Simulation summary

formula & space group & case & expt. & theory & remark & result \\
\hline
BiSbSe3 & R3m & - & - & DFT (LDA) & - & energy of formation -0.3 eV/atom \\
GeTiO4 & P63mc & - & - & DFT-r2SCAN & without LO-TO splitting & top optical phonon 1053 cm-1 \\
Al2InN2As & P3m1 & - & - & PW91 & - & density of states within about 0.2 eV of the Fermi level 0.122 states/eV per atom \\
cubic gallium antimonide & - & - & band gap = 0.7 eV (ZnS type, 298 K) & DFT-HSE06 & - & theoretical band gap 0.8 eV \\
chalcopyrite zinc tin antimonide & - & +1.6% uniaxial strain along [001] & unstrained ZnSnSb2 (chalcopyrite, I-42d): band gap = 0.4 eV & DFT-HSE06 & - & theoretical band gap 0.4 eV \\
fluorite-type SnO2 & Fm-3m & - & - & DFT-PBEsol & - & energy relative to the P63/mmc structure -311.8 meV/atom \\
TiPtSi & F-43m & - & - & DFT-r2SCAN & - & mean Fermi velocity 2.100 10⁵ m/s; largest spin moment on one atom 0.208 μB \\
MnLaPS & P4/nmm & at 12 GPa & - & DFT-PBEsol & - & density of states within about 0.2 eV of the Fermi level 0.483 states/eV per atom; spin polarisation near the Fermi level -2.92 %; largest spin moment on one atom 1.573 μB \\
MnMg3O4 & Pm-3m & +1% biaxial strain in the (001) plane & - & PET-OMat-S (machine-learned potential) & - & volume 10 Å³/atom \\
SnTiSi2O8 & C2 & on the lattice of SnSi2GeO8 & - & DFT-PBEsol & - & mean electron mass 0.83 m_e \\
Ba2NiReO6 & Fm-3m & - & saturation moment per atom = 0.1 μB & PBE+U & - & net moment 0.3 μB/atom \\
SnCo3Nb3GeSi2 & Pm & +2% uniaxial strain along [100] & - & DFT-r2SCAN & doubtful: the cells may differ in a second way, such as a distortion that only some of them made, so their differences needn't come from the stated change & density of states within about 0.2 eV of the Fermi level 0.790 states/eV per atom; energy relative to the unstrained cell 0.158 meV/atom; uniaxial stress, positive in tension 1.515 GPa \\